DFT results

formula, symmetry, system, theory, remark, computed band gap [eV], experiment
AgCuMgSnTe₄, "I4̄, #82", "ε = +2% along [001], all other strain components zero", B3PW91, -, 1.06, -
Hg2STe, P-4m2, +2% biaxial strain in the (001) plane, hybrid DFT (HSE06), -, 0.00, -
MgZn₅S₅Se, "P3m1, #156", -, hybrid DFT (HSE06), -, 2.83, -
Ba₃Lu₂O₇, "I4/mmm, #139", "+2% equibiaxial strain in (110), other strain components zero", hybrid DFT (HSE06), -, 0.00, -
GaAlSe₃, "Cmc2₁, #36", -, DD-r2SCANH, -, 2.99, -
Cu₂TiSTe₂, "C2/m, #12", -, HISS+SOC, -, 0.75, -
Cs4TlBr5, I4, "+1% biaxial strain in the (001) plane, other dimensions held", DFT (LDA), -, 3.62, -
VAu7, Fm-3m, on the lattice of VRh7, hybrid DFT (HSE06), -, 0.00, -
ordered GaP₀.₇₅Sb₀.₂₅, "Amm2, #38", -, r2SCAN+SOC, -, 0.40, -
double perovskite LiLa₂NbO₆, -, (001)-plane biaxial strain: -0.5%, mTASK, -, 4.69, -
Sn₃Pb₅O₁₂, "P1, #1", "+1% equibiaxial strain in (001), other strain components zero", hybrid DFT (HSE06), -, 1.65, -
LuInSe₂, "Cm, #8", -, BEEF-vdW, -, 0.79, -
WSTe, R3m, at 1.5 GPa, r2SCAN+rVV10, -, 0.67, -
Si₂ClF₅, "I4mm, #107", -, evGW0@PBEsol, -, 7.66, -
In₂AlN₃, "P3m1, #156", at 10 GPa, HLE17, -, 0.94, -
tetradymite-type Bi₂Se₂Te, -, shear strain of +1.2% between the [11̄00] and [112̄0] directions, HSE06+D3(BJ), -, 1.03, "unstrained Bi2Se2Te (alloy, R-3m): band gap = 0.25 eV (ARPES at 10-80 K)"
Zr6Ta3IrRh2, Cmmm, -, hybrid DFT (HSE06), -, 0.00, -
Ta2W4Nb, R-3m, -, DFT (LDA), -, 0.00, -
Ca₃MgRh₄N₄, "I4/mmm, #139", -, HSEsol, -, 0.00, -
GaAl₆As₅P₂, "R3m, #160", -, hybrid DFT (HSE06), -, 1.95, -
TiSnS₃Se, "Cm, #8", -, PBEsol+DMFT, -, 0.00, -
tetragonal scheelite BiVO₄, -, -, DD-r2SCANH, -, 3.67, -
chalcopyrite AgInSe2, I-42d, "-4.5% uniaxial strain along [110], other dimensions held", hybrid DFT (HSE06), -, 1.01, "unstrained AgInSe2 (chalcopyrite, I-42d): band gap = 1.24 eV"
BaMnGe, "P4/nmm, #129", at 2 GPa, DFT (r2SCAN), doubtful: it relaxed to a cell whose proportions differ from the given one's by over 8%, 0.00, -
Cr₂InB₂, "Cmmm, #65", under uniaxial strain of +3% in the [010] direction, DFT (PBEsol), -, 0.00, -
GaAl3P2Sb2, R3m, -, r2SCAN+rVV10, doubtful: the gap is so narrow that the bands may be crossed or inverted, 0.10, -
CuNCO, "Cmcm, #63", -, DD-r2SCANH, -, 3.87, -
Sr2CuO4, I4/mmm, at 4 GPa, SCAN+rVV10, -, 0.00, -
AgMgRhH₆, "F4̄3m, #216", -, hybrid DFT (HSE06), -, 3.06, -
RbKCsTiOF₅, "Imm2, #44", -, WC, -, 4.30, -
ordered AlSI₀.₅Br₀.₅, "Cm, #8", shear strain of +2.4% between the [010] and [100] directions, DSH, -, 4.04, -
Cs₂Na₂OAt₂, "I4/mmm, #139", -, HSE12s+SOC, -, 2.50, -